Calculated properties

TaCl4 (space group C2/m)
functional: SCAN
calculated E_gap: 1.37 eV

cobalt triantimonide skutterudite, geometry optimized with r2SCAN
functional: DD-RSH-CAM
remark: without spin–orbit coupling, which may invert its bands
calculated E_gap: 0.61 eV
expt.: band gap = 0.2 eV (skutterudite, approximate value)

rock-salt sodium bromide
functional: HSE06
calculated E_gap: 5.34 eV
expt.: band gap = 7.7 eV (single crystal)

orthorhombic calcium metagermanate perovskite
functional: HSE06+D3
calculated E_gap: 4.23 eV

Zn2Mo3O8 (space group P63mc), on the r2SCAN+U structure
functional: CAM-B3LYP
calculated E_gap: 6.06 eV
expt.: band gap = 1.9 eV

cubic cesium silver indium chloride
functional: r2SCAN+D4
calculated E_gap: 1.59 eV

tetragonal thallium indium diselenide (space group I4/mcm, no. 140)
functional: r2SCANh
calculated E_gap: 1.45 eV
expt.: band gap = 1.1 eV

NaSb (space group P21/c, no. 14), after r2SCAN+rVV10 structural relaxation
functional: an optimally tuned hybrid with spin-orbit coupling
calculated E_gap: 0.95 eV
expt.: band gap = 0.82 eV

X2-Y2SiO5 (space group C2/c)
functional: r2SCANh
calculated E_gap: 6.31 eV
expt.: optical gap = 6.69 eV (8 K)

BGSe (BaGa4Se7) (space group Pc, no. 7), after r2SCAN+rVV10 structural relaxation
functional: HSE06
calculated E_gap: 2.61 eV
expt.: band gap = 2.64 eV

wakefieldite-(Nd) (neodymium vanadate)
functional: HSEsol
remark: 4f levels left out
calculated E_gap: 4.60 eV
expt.: optical gap = 3.72 eV (zircon, single crystal, 298 K, direct, from Urbach-edge fit, optical absorption)

B20 RuGe
functional: optB88-vdW
calculated E_gap: 0.11 eV
expt.: band gap = 0.15 eV (B20 cubic, ceramic, electrical resistivity)

Ba2B10O17 (space group P-1), on the r2SCAN structure
functional: G₀W₀@r2SCAN
calculated E_gap: 8.99 eV

Mn3Al2Si3O12 garnet
functional: B3LYP
calculated E_gap: 5.53 eV

indium hydroxide (In(OH)3) (space group R-3, no. 148)
functional: HSE06+D3
calculated E_gap: 4.74 eV
expt.: In(OH)3 (Im-3): band gap = 5.15 eV

cubic potassium niobate
functional: SCAN
calculated E_gap: 1.93 eV